Computed values

Crystal  Space group  Case  experimental value  Functional  Remark  Volume per atom [Å^3/atom]
Zn3V2O8  R-3m, rhombohedral  -  -  hybrid DFT (HSE06)  -  11.1
ordered Cd0.5Hg0.5Se  P4/mmm, tetragonal  at a pressure of 1.5 GPa  -  DFT-PBEsol  -  22.2
ordered Ga0.625Al0.375As  Cm, monoclinic  at a pressure of 8 GPa  -  DFT-PBEsol  -  21.0
Zr4Au4AlGa3  P-43m, cubic  -  -  DFT-PBEsol  -  20.2
BaFe4O7  P63/m, hexagonal  uniaxially strained by +0.75% along [1-100]  unstrained BaFe4O7 (P63/m): volume = 13.27 Å³/atom (diffraction)  MACE-MPA-0 (machine-learned potential)  not the ground state  14.1
V7Ru  I4/mmm  -4.5% uniaxial strain along [001]  -  hybrid DFT (HSE06)  -  12.8
SrCu  Pm-3m, cubic  -  -  MS-B86bl  -  27.2
ZrGe  Pnma  at 8 GPa  -  SCAN  -  17.7
Pb4Ga4GeS12  P-421c, tetragonal  (001)-plane biaxial strain: +1.2%  unstrained Pb4Ga4GeS12 (P-421c): volume = 23.43 Å³/atom (293 K, diffraction)  r²SCAN+rVV10  -  23.7
Cd4HgZnTe6  P3m1, trigonal  uniaxially strained by +3% along [0001]  -  PET-OMat-S (machine-learned potential)  -  35.9
Ba2AuN  Cmcm, orthorhombic  -  -  DFT-PBEsol  -  26.0
Rb2LiAuH6  I4/mmm, tetragonal  -  -  DFT (r2SCAN)  -  16.0
Ca2MnBiO6  C2/m, monoclinic  -  -  DFT (r2SCAN)  -  12.5
RhCo2Ru2Al5  P4/mmm, tetragonal  -  -  MACE-MPA-0 (machine-learned potential)  -  12.8
RhCo4Ga5  P4/mmm, tetragonal  uniaxially strained by +1% along [001]  -  DFT-PBEsol  -  11.9
CsSnPBr6  P312, trigonal  -  -  PET-OMat-S (machine-learned potential)  -  42.1
NaGaGeSe4  I-4  -  -  r²SCANh  -  27.1
wurtzite CdS  P63mc, hexagonal  uniaxially strained by +0.5% along [1-100]  unstrained CdS (P63mc): volume = 25.12 Å³/atom (diffraction)  hybrid DFT (HSE06)  -  25.6
SrNiBr6  R-3, rhombohedral  -  -  PET-OMat-S (machine-learned potential)  -  30.1
Zr5Ru4In  P4/mmm, tetragonal  uniaxially strained by +2.4% along [100]  -  hybrid DFT (HSE06)  -  18.3
WTi2Mo2C5  R3m, rhombohedral  (0001)-plane biaxial strain: -1.2%  -  DFT (r2SCAN)  -  10.1
laitakarite (Bi4Se3)  R-3m  +1.2% uniaxial strain along [11-20]  unstrained Bi4Se3 (R-3m): volume = 30.08 Å³/atom (diffraction)  vdW-DF3-opt2  -  30.6
C40 NbSi2  P6222  +1.5% biaxial strain in the (10-10) plane  unstrained NbSi2 (P6222): volume = 14.60 Å³/atom (diffraction)  DFT (r2SCAN)  -  14.9
SrZn5Te6  C2/m  -  -  PET-MAD-S 1.6 (machine-learned potential)  -  27.2
Ge3SeTe2  Pmmn, orthorhombic  uniaxially strained by +1.2% along [100]  -  BEEF-vdW  -  28.1
Sr2Au2PAs  P-6m2  -  -  DFT-PBEsol  -  23.3
SrAuNi4  P-6m2  -  -  DFT-PBEsol  -  15.3
Y2Ag5Si2  P4/mmm, tetragonal  -  -  vdW-DF3-opt1  -  19.0
C6H11NO5  P1, triclinic  at a pressure of 4 GPa  C6H11NO5 (P1) at ambient pressure: volume = 8.15 Å³/atom (150 K, diffraction)  r²SCAN+D3(BJ)  -  6.9
ZrGeO4  Cmmm, orthorhombic  -  ZrGeO4 (I41/a): volume = 10.41 Å³/atom (diffraction)  SevenNet-0+D3(BJ) (machine-learned potential)  -  11.3
NiCu2Al4  Cmmm  -  -  hybrid DFT (HSE06)  -  13.8
BaNiCu2  R3m  -  -  PET-OMat-S (machine-learned potential)  -  21.0